r²SCAN gives Sr₂RuNbO₆ (No. 127) (remark: the magnetic order is undecided) a magnetic moment per atom of 0.12 Bohr magnetons per atom.

r²SCAN predicts that ZrTi (No. 51) has an E_f of 0.05 eV/atom.

In the lab, BaSi2 (Pnma) shows a band gap of 1.3 eV (orthorhombic BaSi2 type, 300 K, indirect) and a density of 3.54 g/cm³ (orthorhombic BaSi2 type). In the lab, BaSi2 (Pnma) shows a smallest direct gap of 1.39 eV (film, 500 nm, 295 K, direct absorption edge from photocurrent spectrum). HSE predicts that orthorhombic BaSi₂ has a calculated direct gap Eg^dir of 1.37 eV, a calculated band gap in the presence of spin-orbit coupling of 1.25 eV, a calculated density of 3.68 g/cm3 and a ΔE vs. competing phases of -23 meV per atom.

r²SCAN predicts that the (111) surface of half-Heusler VFeSb has a surface energy γ of 1.58 J/m².

r2SCAN+rVV10 gives LiBiGe₃Te₅ (No. 160) a calculated density of 6.37 g/cm3, a ΔE vs. competing phases of 41 meV per atom and a cohesive energy Ec of 3.12 eV/atom.

r²SCAN predicts that Sr₂NiSi (No. 160) has a B0 of 25 GPa.

r²SCAN predicts that Zr₆N (No. 162) has a magnetic moment per atom of 0.00 Bohr magnetons per atom.

r²SCAN predicts that Ag₂GeTeO₆ (No. 146) has an electronic part of the relative permittivity at the r²SCAN level of 4.38.

HSE predicts that Nd₃BiO₆ (No. 206) (remark: 4f levels left out) has a calculated bandgap energy of 3.52 eV.

r²SCAN gives Cs₁₆OF₁₅ (No. 166) a calculated density of 5.19 g/cm3, a ΔE vs. competing phases of 91 meV per atom and a cohesive energy Ec of 3.49 eV/atom.

a learned potential gives TiNbC2 (R-3m) (pair: Nb Ti) a lowest energy to swap two atoms with a machine-learned force field (MLFF-optimized cells, not reoptimized by DFT) of 0.00 eV and a lowest alternative site-ordering energy with the crystal as zero, by MLIP on cells optimised with the MLIP and not DFT (smallest cells, or any cell when clearly below zero) of -5 meV per atom.

When Rh2O3 (phase not stated) is measured, the formation enthalpy is -91.5 kcal/mol (298 K). r²SCAN gives Rh₂O₃ (No. 167) (NSP calculation) an E_f of -0.89 eV/atom.

r²SCAN gives Zr₄Rh₇Ge₆ (No. 229) a calculated density of 9.31 g/cm3, a ΔE vs. competing phases of -31 meV per atom, a cohesive energy Ec of 5.85 eV/atom and a density of states at the Fermi energy of 0.31 per eV per atom.

r²SCAN gives the (001) surface of GdNiGa2 (Cmmm) a surface energy γ of 1.47 J/m².

the study of adsorption in HSE06+D4 (starting from r2SCAN's structures) predicts that the (010) surface of YMg₁₁Ni (No. 12) has a ΔE_ads(OH) at the HSE06-D4 level of -1.70 eV, an adsorption energy of chlorine from HSE06 with the D4 dispersion correction of -2.26 eV and a difference in adsorption energies (Cl minus OH) at the HSE06-D4 level of -0.56 eV.

r²SCAN gives the (110) surface of Sc₂RuRh (No. 225) a surface energy γ of 2.05 J/m².

r²SCAN gives Ti₃AlN (No. 63) a B0 of 156 GPa.

r²SCAN predicts that the (131) surface of Pt₅In (No. 65) has a DFT-r2SCAN adsorption energy of atomic hydrogen of -0.59 eV, a r2SCAN Ead(CO) of -1.923 eV and a r2SCAN adsorption energy of H relative to that of CO of 1.34 eV.

r2SCAN+rVV10 predicts that Bi24PtAs7S48 (P1) (remark: the magnetic order is undecided) has a highest magnetic moment on any atom of 0.34 μ_B, a volume magnetization μ0M of 0.01 T and a ferromagnetic stabilization energy relative to the lowest competing magnetic order of -1 meV per magnetic atom.

r²SCAN predicts that Mg₉Cu₄ (No. 139) has a calculated bandgap energy of 0.00 eV.

r²SCAN gives Na₄WO₅ (No. 2) a shear modulus G of 48 GPa and a modulus of elasticity of 116 GPa.

r2SCAN+rVV10 predicts that a neutral Sb vacancy in SbO(PO4) (C2/c) (Sb-rich) has a formation energy of 11.51 eV.

HSE predicts that Sr₆MgHf(BO₃)₆ (No. 148) has a calculated direct gap Eg^dir of 6.77 eV and a calculated band gap in the presence of spin-orbit coupling of 6.64 eV.

vdW-DF-cx gives SbTeS₂ (No. 1) an E_f of -0.08 eV/atom.

r²SCAN gives the (101) surface of Sr2InGe3 (Pnma) a WF of 3.48 eV.

r²SCAN gives LaPb₂Bi₂ (No. 166) a calculated density of 8.84 g/cm3, a ΔE vs. competing phases of 123 meV per atom, a cohesive energy Ec of 3.23 eV/atom and a density of states at the Fermi energy of 0.58 per eV per atom.

r²SCAN predicts that a neutral N vacancy in Ta3AlN (Cmcm) has a change in total supercell magnetisation on introducing a vacancy of 0.00 μ_B.

Experiment gives BaAg2SnS4 (I222) a band gap of 1.77 eV (powder, UV-Vis-NIR diffuse reflectance). HSE gives BaAg₂SnS₄ (No. 23) a calculated bandgap energy of 1.43 eV.

r²SCAN gives B2 NdCd a shear modulus G of 20 GPa and a modulus of elasticity of 54 GPa.

r²SCAN predicts that the (201) surface of MgHf5N5 (C2/m) has a WF of 2.57 eV.

HSE predicts that FeGa₂F₉ (No. 165) has a calculated direct gap Eg^dir of 5.47 eV and a calculated band gap in the presence of spin-orbit coupling of 5.41 eV.

r2SCAN+rVV10, averaged at 300 K gives RbAlO2 (Fd-3m) an average hole effective mass of 1.99 m_0.